Calculated properties

B1 lanthanum monophosphide was studied in PBE, where its bulk modulus equals 74 GPa. As measured, LaP (Fm-3m) has a bulk modulus of 67 GPa.
half-Heusler MnPdSb [F4̄3m] (spins antiparallel between neighbouring (001) planes) was studied in SCAN, where its theoretical band gap equals 0.0 eV.
Within PBEsol, BaPbZr₂O₆ [Pmm2] is found to have a theoretical smallest direct gap of 3.461 eV.
Within MACE-MPA-0 (machine-learned potential), TaNb2N3 [Immm] (at 4 GPa) is found to have a volume of 11 Å³ per atom.
Within PBEsol, RuNbO₄ [Cmmm] (biaxial ε∥ = +2%, (001) plane) is found to have a volume of 11 Å³ per atom.
Within PBE, a sheet of Hf3Se5Te (+1.6% uniaxial strain along a shortest lattice vector, other dimensions held) is found to have an electron affinity of 4.9 eV.
A freestanding sheet of Hf₃ZrSe₈ was studied in PBEsol, where its hole mass (harmonic mean over directions) equals 0.176 m_e.
Within rev-vdW-DF2, HfReS3Se [P3m1] (+1.5% shear strain between [1-100] and [0001]) is found to have a density of states within about 0.2 eV of the Fermi level of 0.457 states/eV per atom.
Within PBE, In3AlAs4 [R3m] is found to have a lattice constant a of 4.294 Å, a lattice constant c of 42.11 Å, a density of 4.971 g/cm³, a mean distance to the nearest neighbour of 2.599 Å, a shortest distance from As to its first shell of neighbours of 2.477 Å and a longest distance from As to its first shell of neighbours of 2.688 Å.
wurtzite zinc monosulfide [P6₃mc] was studied in PET-MAD-S 1.6 (machine-learned potential), where its volume equals 20 Å³ per atom. Experiment gives it a volume of 19.81 Å³/atom (diffraction).
Within PBEsol, Hf2WMoSi8 [Cmm2] is found to have a density of states within about 0.4 eV of the Fermi level of 0.374 states/eV per atom.
wurtzite aluminium nitride [P6₃mc] (under an applied pressure of 6 GPa) was studied in PBE, where its lowest optical phonon at the zone centre (negative if imaginary) equals 235.6 cm⁻¹, its mean electronic relative permittivity equals 4.505, its long-wavelength refractive index (mean over directions) equals 2.122 and its birefringence (extraordinary less ordinary index) equals 0.052. Experimentally, AlN (P63mc) at ambient pressure has an electronic permittivity of 4.6. Experimentally, AlN (wurtzite, P63mc) at ambient pressure has a refractive index of 2.15 (300 K, infrared).